Computed values

At the HSEsol level, Sn4Se5Te3 [P3m1] shows a calculated band gap of 0.00 eV.

At the LDA level, PdAuCuZn [Pmmm] shows a density of states within about 0.2 eV of the Fermi level of 0.180 states/eV per atom and a mean Fermi velocity of 7.597 10⁵ m/s.

At the HSE06 level, TaNbCuNi [No. 99] (remark: doubtful: it includes the strain energy of another functional's geometry) shows a formation energy of -0.03 eV per atom.

At the LDA level, NiAlF6 [No. 12] shows a largest spin moment on one atom of 0.786 μB.

According to PBEsol, Zn2GeO4 [Imma] (remark: without LO-TO splitting) has a highest zone-center phonon of 675 cm⁻¹. Experimentally, Zn2GeO4 (R-3) has a highest zone-centre phonon of 802 cm⁻¹ (micro-Raman).

According to LDA (VWN), CaMgIn [No. 129] (pressurized to 4 GPa) has a density of states within about 0.2 eV of the Fermi level of 0.428 states/eV per atom.

At the HSE06 level, ordered Ba0.125Sr0.875Si2 [No. 6] shows a calculated band gap of 1.20 eV.

At the PBEsol level, MgCdZn2TeS3 [No. 8] shows a bulk modulus of 60 GPa.

According to vdW-DF, CuHg2InTe4 [No. 8] (under biaxial strain of +1.2% in the (010) plane) has an energy relative to the unstrained cell of 1.945 meV/atom and a mean in-plane stress, positive in tension of 0.651 GPa.

According to DSH, Ga2AlBN4 [No. 111] (+2.25% shear deformation between [100] and [001]) has a calculated smallest direct gap of 4.675 eV.

According to PBEsol, Sc2HfInC [No. 123] (uniaxial [110] strain of +1%) (remark: without LO-TO splitting) has a highest zone-center phonon of 556 cm⁻¹.

At the rVV10 level, PbB2S2OF2 [Cm] (remark: doubtful) shows a hole mass (harmonic mean over directions) of 1.130 m_e.

According to HSE06, kesterite Ag2ZnGeS4 [I-4] has a volume of 21.8 Å³ per atom.

At the PBEsol level, HgCd4SeTe4 [No. 160] (under biaxial strain of -0.75% in the (0001) plane) (remark: without LO-TO splitting) shows a highest zone-center phonon of 182 cm⁻¹.

According to PBEsol, RbKTl2Ag4Te4 [No. 12] has a density of 6.758 g/cm³, a mean distance to the nearest neighbour of 2.991 Å, a lattice constant a of 20.44 Å, a lattice constant b of 4.725 Å, a lattice constant c of 8.182 Å and a β of the conventional cell of 113.5 °.

According to r²SCAN, Cs2SiCl6 [Fm-3m] has a volume of 30.0 Å³ per atom.

According to PBEsol, K2AcLaTe4 [No. 10] (remark: doubtful) has an electron effective mass of 0.52 electron masses.

According to HSE12s, rhombohedral Bi [No. 166] has a volume of 36.0 Å³ per atom. Experimentally, Bi (R-3m) has a volume of 35.38 Å³/atom (diffraction).

According to r²SCAN, LuWN3 [No. 11] has a lowest optical phonon at the zone centre (negative if imaginary) of 79.20 cm⁻¹, a mean electronic relative permittivity of 7.145 and a long-wavelength refractive index (mean over directions) of 2.673.

According to r²SCAN, Rh2CuAl [No. 225] has a lowest optical phonon at the zone centre (negative if imaginary) of 185.8 cm⁻¹.

According to r²SCAN, CsYSe2 [No. 166] has a lowest optical phonon at the zone centre (negative if imaginary) of 57.41 cm⁻¹, a mean lattice thermal conductivity at 300 K of 2.765 W/(m K), a lattice thermal conductivity across the c axis at 300 K of 3.178 W/(m K), a lattice thermal conductivity along the c axis at 300 K of 1.938 W/(m K) and a mean lattice thermal conductivity at 300 K with a single isotope of each element of 2.786 W/(m K).

At the r²SCAN level, InGa3PSb3 [No. 8] shows a mean distance from the P site to its 5 nearest neighbours of 2.710 Å.

According to PBEsol, Hf3GeC [No. 63] (in the Hf3SiC lattice) has a density of states within about 0.2 eV of the Fermi level of 0.498 states/eV per atom.

At the evGW@r2SCAN level, BeZn2CdS4 [P-42m] shows a calculated smallest direct gap of 3.959 eV.

According to HSE06, AuCuIn4 [P4/mmm] (-0.5% biaxial strain in the (110) plane) has a volume of 22.3 Å³ per atom.

According to PBEsol, InGaZnO4 [No. 160] (pressurized to 16 GPa) has a calculated band gap of 1.52 eV. Measurements on InGaZnO4 (R-3m) at ambient pressure find a band gap of 3.27 eV (powder, optical gap).

According to HSE06, HgZn5Se6 [No. 156] has a calculated smallest direct gap of 1.290 eV.

At the PET-OMat-S+D3(BJ) (machine-learned potential) level, Zn3Zr2TiN6 [No. 157] shows a volume of 11.7 Å³ per atom.

At the PBEsol+DMFT level, TiTe2 [No. 194] shows a largest lasting moment of a d shell in the paramagnet of 0.165 μB, a largest instantaneous moment of a d shell of 1.544 μB and a mass enhancement of the quasiparticles of 1.150.

According to PBEsol, InAl3SbAs3 [No. 156] (+3% biaxial strain in (10-10), no Poisson relaxation) (remark: doubtful: the gap is so narrow that the bands may be crossed or inverted) has a calculated band gap of 0.02 eV.

According to HSE06, GaTaO4 [No. 65] (uniaxial [010] strain of +1%) has a longest distance from O to its first shell of neighbours of 2.087 Å and a mean transverse strain of -0.147 %.

According to PBEsol, Mg3AgAl3Ge2 [No. 189] has a lowest optical phonon at the zone centre (negative if imaginary) of 92.34 cm⁻¹, a resistivity from phonons at 300 K (in the basal plane) of 20.21 μΩ cm, a resistivity from phonons at 300 K (along c) of 17.37 μΩ cm, an electron-phonon coupling constant λ of 0.403 and an electrons' mean free path at 300 K of 8.728 nm.